Calculated properties

hexagonal CdIn2SnO6 (P-6m2, No. 187); DFT-PBE; mean density of states in a window of roughly ±0.2 eV centred on EF 0.101 states/eV per atom
monoclinic RuNiGe2 (P21/m, No. 11), (001) biaxial strain, ε = +1.2%; DFT-PBEsol; mean density of states in a window of roughly ±0.2 eV centred on EF 0.419 states/eV per atom; strain energy Es 2.914 meV/atom; average in-plane stress (σxx + σyy)/2 (tensile > 0) 2.953 GPa
B2 AlPd, uniaxial strain ∥ [110]: -1.6%; DFT-PBE; mean density of states in a window of roughly ±0.2 eV centred on EF 0.325 states/eV per atom; strain energy Es 1.291 meV/atom; uniaxial stress σ (positive in tension) -2.006 GPa
tetragonal Fe2Mn3Ni3 (P-4m2, No. 115), lattice fixed to that of Fe2Pt3Ni3; DFT-PBE (remark: doubtful); mean density of states in a window of roughly ±0.2 eV centred on EF 0.905 states/eV per atom; near-EF spin polarization -52.93 %
cubic VNiSi (F-43m, No. 216); vdW-DF2; mean density of states in a window of roughly ±0.2 eV centred on EF 1.315 states/eV per atom; avg. Fermi velocity vF 1.225 10⁵ m/s; near-EF spin polarization 91.47 %; maximum atom-resolved spin moment 0.876 μ_B
tetragonal Fe5Co3Pt2 (P4/mmm, No. 123), (001) biaxial strain, ε = -2%; DFT (LDA); mean density of states in a window of roughly ±0.2 eV centred on EF 0.943 states/eV per atom; near-EF spin polarization -45.11 %; maximum atom-resolved spin moment 2.690 μ_B
monoclinic NbW2SiGe5 (Cm, No. 8); r2SCAN+SOC; mean density of states in a window of roughly ±0.2 eV centred on EF 0.291 states/eV per atom
Cu2PdSn (F-43m); DFT-PBE; mean density of states in a window of roughly ±0.2 eV centred on EF 0.325 states/eV per atom; avg. Fermi velocity vF 10.23 10⁵ m/s; elastic stiffness constant C11 122.0 GPa; elastic stiffness constant C12 124.7 GPa; elastic stiffness constant C44 54.06 GPa
RuCoNi2Al4 (R-3m), -1.6% biaxial strain in the (0001) plane; DFT (LDA); mean density of states in a window of roughly ±0.2 eV centred on EF 0.658 states/eV per atom; maximum atom-resolved spin moment 0.001 μ_B
Mo (Im-3m); DFT-PBEsol; mean density of states in a window of roughly ±0.2 eV centred on EF 0.626 states/eV per atom; avg. Fermi velocity vF 7.923 10⁵ m/s; Hill shear modulus 125.1 GPa; Young's modulus E in the Hill approximation 326.4 GPa; elastic stiffness constant C11 488.0 GPa; elastic stiffness constant C12 173.1 GPa [expt.: shear modulus 119.49 GPa (298 K), Young's modulus 343 GPa (bcc), C11 460 GPa (bcc, single crystal, 298 K), C12 173 GPa (bcc)]
rhombohedral PtCrO2 (R-3m, No. 166); DFT-PBEsol (remark: not the ground state; doubtful); mean density of states in a window of roughly ±0.2 eV centred on EF 0.170 states/eV per atom; near-EF spin polarization 5.17 %
orthorhombic TaNbAsP (Imm2, No. 44); WC; mean density of states in a window of roughly ±0.2 eV centred on EF 0.171 states/eV per atom
PbHgSeTe (R3m), at 2 GPa; DFT-PBEsol; mean density of states in a window of roughly ±0.2 eV centred on EF 0.274 states/eV per atom; avg. Fermi velocity vF 6.327 10⁵ m/s
WMoN2 (Pmm2), +3% shear strain between [001] and [100]; DFT-PBEsol; mean density of states in a window of roughly ±0.2 eV centred on EF 0.515 states/eV per atom; strain energy Es 6.582 meV/atom; shear component of the stress tensor 6.988 GPa
monoclinic TiSnSe4 (P2/m, No. 10), (100) biaxial strain, ε = -3%; optB88-vdW; mean density of states in a window of roughly ±0.2 eV centred on EF 0.258 states/eV per atom
monoclinic CoNiGeSi (P21, No. 4); DFT (r2SCAN); mean density of states in a window of roughly ±0.2 eV centred on EF 0.421 states/eV per atom
Ni2GeSi (P21/m), +1.2% biaxial strain in the (001) plane; DFT-PBEsol; mean density of states in a window of roughly ±0.2 eV centred on EF 0.262 states/eV per atom; strain energy Es 3.050 meV/atom; average in-plane stress (σxx + σyy)/2 (tensile > 0) 3.237 GPa
tetragonal InNaO (P4/mmm, No. 123), (110) plane strained biaxially by +2.25%, remaining dimensions unchanged; DFT-PBE; mean density of states in a window of roughly ±0.2 eV centred on EF 0.223 states/eV per atom; strain energy Es 7.851 meV/atom; average in-plane stress (σxx + σyy)/2 (tensile > 0) 3.084 GPa
ScVAs3I3 (Pm), +2.4% biaxial strain in the (001) plane; DFT (LDA); mean density of states in a window of roughly ±0.2 eV centred on EF 0.622 states/eV per atom; near-EF spin polarization 74.88 %; maximum atom-resolved spin moment 2.468 μ_B
B2 AgGd (Pm-3m, No. 221); DFT-PBE (remark: doubtful); mean density of states in a window of roughly ±0.2 eV centred on EF 1.021 states/eV per atom; near-EF spin polarization 26.94 %
cubic La2CoTiO6 (Fm-3m, No. 225); DFT-PBE (remark: not the ground state); mean density of states in a window of roughly ±0.2 eV centred on EF 0.503 states/eV per atom; near-EF spin polarization -82.41 %; maximum atom-resolved spin moment 2.460 μ_B [expt.: La2CoTiO6 (P21/c): ordered moment 2.88 μB (for Co, 1.5 K, neutron powder diffraction)]
tetragonal Li3AuI4 (I4/mmm, No. 139); DFT (r2SCAN); mean density of states in a window of roughly ±0.2 eV centred on EF 0.086 states/eV per atom
hexagonal close-packed Ir; DFT-PBE; mean density of states in a window of roughly ±0.2 eV centred on EF 1.237 states/eV per atom; avg. Fermi velocity vF 5.226 10⁵ m/s
rhombohedral BiSbSe3 (R3m, No. 160), at 8 GPa; DFT (r2SCAN); mean density of states in a window of roughly ±0.2 eV centred on EF 0.114 states/eV per atom